At the r2SCAN+rVV10 level, Rb2Zr(BO3)2 [R-3m] shows a volume of 14 Å³/atom. At the r2SCAN+U+rVV10 level, VIBr2 [P-1] shows a volume of 30 Å³/atom. At the r2SCAN+U+rVV10 level, W2I3Cl3 [P-62m, hexagonal] shows a volume of 34 Å³/atom. According to PBE, KFe2F7 [I4/mmm] has a volume of 14 Å³/atom. At the r2SCAN+rVV10 level, IrSeBr [Pmmn, orthorhombic] shows a density of 8.37 g/cm³, a cohesive energy of 4.26 eV/atom and a states at Fermi level of 0.025 per eV per atom. Experiment gives Mn3PtN (Pm-3m) a volume of 12.53 Å³/atom (diffraction). According to r²SCAN, Mn3PtN [P4/mmm, tetragonal] has a volume of 13 Å³/atom. According to r²SCAN, K4CuO4 [I4/m, tetragonal] has a largest atomic moment of 0.23 μB, a magnetisation of 0.07 T and a lead of parallel spins over the best other order of 0.0 meV per magnetic atom. Measurements on HgCl (I4/mmm) find a formation enthalpy of -265.2 kJ/mol for Hg2Cl2 (compiled standard thermodynamic table). At the rev-vdW-DF2 level, HgCl [I4/mmm] shows a formation energy of -0.6 eV/atom. According to r²SCAN, Na8Se3S [Pm-3m, cubic] has a theoretical band gap of 2.7 eV. According to r²SCAN, W2Ni2BeSi [Cmcm, orthorhombic] has a volume of 12 Å³/atom. According to r²SCAN, hexagonal iron germanide [P6/mmm, hexagonal] has a shear modulus of 65 GPa and a Young's modulus of 165 GPa. At the r2SCAN+rVV10 level, rubidium germanium bromide [Ama2, orthorhombic] shows a formation energy of -1.2 eV/atom.